Computed values

PBE0@PBE predicts that a sheet of skippenite (Bi2Se2Te) [R-3m] (1 layer) has a calculated lowest direct bandgap of 2.523 eV. In experiments on bulk Bi2Se2Te (alloy, R-3m), the band gap is 0.25 eV (ARPES at 10-80 K). PET-MAD-S 1.6 (machine-learned potential) predicts that Ga3As2Bi [Cm] has a ΔE_f of -0.26 eV per atom. LDA predicts that β-mercury sulfide [F-43m] has a bulk elastic modulus of 67 GPa. Experimentally, HgS (phase not stated) has a bulk modulus of 68.6 GPa. r2SCAN gives the (100) surface plane of CaC2-type lutetium dicarbide [I4/mmm] (8.8 Å slab) a near-Fermi-level density of states (DOS, window half-width ≈ 0.2 eV) of 0.309 states/eV per atom.